DFT results

CaFeOS (Cmc2_1)
functional: DFT-HSE06
largest spin moment on one atom: 3.444 μB

ScMnB4 (Pbam)
functional: DFT-PBE
largest spin moment on one atom: 0.890 μB

K2CuMn3F12 (R-3m)
functional: PBE+U
largest spin moment on one atom: 4.150 μB

cubic strontium nickel tungstate
functional: DFT-r2SCAN
largest spin moment on one atom: 1.681 μB
observed: Sr2NiWO6 (tetragonal B-site ordered double perovskite, I4/m): ordered moment = 1.9 μB (for Ni, 1.5 K, neutron powder diffraction)

BiCrO3 (R32)
functional: PBE0
largest spin moment on one atom: 2.482 μB
observed: BiCrO3 (C2/c): ordered moment = 2.55 μB (for Cr, by neutron diffraction)

FeCo2WO6 (P1)
functional: DFT-r2SCAN
largest spin moment on one atom: 3.960 μB

EuCr4Tl8 (I4/mmm)
functional: PBE+U
largest spin moment on one atom: 6.760 μB

Mn2OS (P21/m), -2.4% biaxial strain in the (100) plane
functional: mBJ
largest spin moment on one atom: 4.240 μB

Co2Cr2O7 (Fdd2)
functional: PBE+U
largest spin moment on one atom: 2.860 μB

FeZnSSe (Cm), at the lattice parameters of MnZnSSe
functional: DFT-PBE
largest spin moment on one atom: 3.107 μB

CuF2 (copper(II) fluoride) (Pbca)
functional: r²SCAN+rVV10
largest spin moment on one atom: 0.744 μB
observed: CuF2 (monoclinic distorted rutile, P21/c): ordered moment = 0.75 μB (for Cu, neutron powder diffraction)

BaP2Cr2O8 (P1)
functional: DFT-r2SCAN
largest spin moment on one atom: 3.730 μB

WCrO6 (P4/mmm), -3% biaxial strain in the (001) plane
functional: WC
remark: doubtful
largest spin moment on one atom: 0.141 μB

CaFe2S4 (I4_1/amd)
functional: revPBE
largest spin moment on one atom: 1.463 μB

YCr4Ni3O12 (Im-3)
functional: DFT-r2SCAN
largest spin moment on one atom: 2.700 μB

MgFeV2O6 (P1)
functional: PBE+U
largest spin moment on one atom: 4.230 μB

VSe2 (vanadium diselenide), isolated sheet, under an in-plane biaxial strain of +1%
functional: DFT-HSE06
remark: not the ground state
largest spin moment on one atom: 1.278 μB

TaMo3S5Se3 (P3m1), biaxially strained by +2% in the (0001) plane
functional: DFT (LDA)
remark: doubtful
largest spin moment on one atom: 0.009 μB

RbLaVO4 (P4/nmm)
functional: DFT-r2SCAN
largest spin moment on one atom: 0.950 μB

Zr9V4Rh (P6_3/mmc)
functional: DFT-PBE
largest spin moment on one atom: 0.000 μB

MgMnF4 (P4/mmm)
functional: r²SCAN+rVV10
largest spin moment on one atom: 4.387 μB

MnI2 (C2/m), +2.4% uniaxial strain along [010]
functional: rev-vdW-DF2
largest spin moment on one atom: 4.303 μB
energy relative to the unstrained cell: 2.365 meV/atom
uniaxial stress, positive in tension: 0.958 GPa
observed: unstrained MnI2 (hexagonal, P-3m1): ordered moment = 4.6 μB (for Mn, neutron diffraction)

Ba2Mg2CoF10 (C2/m)
functional: PBE+U
largest spin moment on one atom: 2.790 μB

Ca2Mn2N (P4/mmm), -0.5% biaxial strain in the (001) plane
functional: r²SCAN+rVV10
remark: doubtful: differences from other cells or methods may come from unequal k-meshes, smearings or other settings
largest spin moment on one atom: 4.171 μB